{"formula": "stannite Cu₂HgSiTe₄", "case": "+1.5% uniaxial deformation along [110], cell otherwise fixed", "xc": "PBE", "strain energy per atom [meV/atom]": 1.218}
{"formula": "Cu₆STe₅", "sg": "Pmm2", "case": "+1.5% isotropic strain within the (001) plane", "xc": "PBE+D3(BJ)", "mean density of states in a window of roughly ±0.4 eV centred on EF [states/eV per atom]": 0.512, "strain energy per atom [meV/atom]": 1.960, "mean biaxial stress (tension positive) [GPa]": 0.906}
{"formula": "TiSi₄C₅", "sg": "I-4m2", "xc": "PET-MAD-S 1.6 (machine-learned potential)", "remark": "without LO-TO splitting", "highest-frequency Γ mode without LO–TO splitting [cm-1]": 891}
{"formula": "HfNbO4", "sg": "Pmn21", "xc": "MACE-MPA-0 (machine-learned potential)", "V/N [Å^3/atom]": 20.5}
{"formula": "wurtzite MgO", "sg": "P6₃mc", "observed": "MgO (cubic, Fm-3m): shear modulus 128 GPa (polycrystal, 293 K); MgO (phase not stated): Young's modulus 310 GPa (single crystal, 298 K, whisker, along whisker axis)", "xc": "PBEsol", "Hill shear modulus [GPa]": 41.08, "Young's modulus (Voigt–Reuss–Hill average) [GPa]": 110.0, "elastic stiffness coefficient c11 [GPa]": 195.3, "elastic stiffness coefficient c12 [GPa]": 104.2, "elastic stiffness coefficient c13 [GPa]": 99.87}
{"formula": "SnZnSSe", "case": "2D slab, -2% in-plane uniaxial strain perpendicular to the shortest lattice vector", "xc": "HSE06", "calculated direct band gap [eV]": 1.034}
{"formula": "ordered PbS₀.₅Se₀.₅", "case": "2D slab", "xc": "HSE03", "remark": "doubtful", "electron affinity [eV]": 2.83}
{"formula": "CoAg", "sg": "P-3m1", "xc": "LDA", "remark": "doubtful: it includes the strain energy of another functional's geometry", "E_f [eV per atom]": 0.34}
{"formula": "ordered Ge₀.₁₂₅Si₀.₈₇₅", "sg": "P-43m", "case": "-0.75% isotropic strain within the (001) plane", "xc": "PBEsol", "density [g/cc]": 2.775, "mean nearest-neighbor separation [Å]": 2.352, "minimum distance from Ge to its nearest neighbors [Å]": 2.381, "largest Ge–ligand distance in the first coordination shell [Å]": 2.381, "out-of-plane strain normal to (001) [%]": 0.600}
{"formula": "beta-GaSe", "case": "at p = 1.5 GPa", "observed": "GaSe (P63/mmc) at ambient pressure: smallest direct gap 1.97 eV (powder, diffuse reflectance)", "xc": "GW (G₀W₀@PBE)", "calculated direct band gap [eV]": 1.834}
{"formula": "CoNi₂Si₆", "sg": "Immm", "case": "-0.75% isotropic strain within the (001) plane", "xc": "PBEsol", "V/N [Å^3/atom]": 12.6}
{"formula": "Sr₄Cd₄Pb₃Te₃", "sg": "Cm", "xc": "PBE", "mean density of states in a window of roughly ±0.4 eV centred on EF [states/eV per atom]": 0.316}
{"formula": "Co₃Ir", "sg": "P4/mmm", "xc": "PBEsol", "V/N [Å^3/atom]": 11.4}
{"formula": "VNbO₄", "sg": "Cmmm", "xc": "PBEsol", "largest V–ligand distance in the first coordination shell [Å]": 1.975}
{"formula": "ordered Mo₀.₇₅W₀.₂₅S₂", "sg": "Pmm2", "case": "+0.8% isotropic strain within the (010) plane", "xc": "rev-vdW-DF2", "remark": "doubtful", "conduction-band effective mass [m_0]": 0.71}
{"formula": "Ac2ZnGe", "sg": "Fm-3m", "xc": "PET-OMat-S (machine-learned potential)", "Hill shear modulus [GPa]": 21.22, "Young's modulus (Voigt–Reuss–Hill average) [GPa]": 54.90, "elastic stiffness coefficient c11 [GPa]": 67.90, "elastic stiffness coefficient c12 [GPa]": 32.50, "elastic stiffness coefficient c44 [GPa]": 23.96, "νH": 0.293}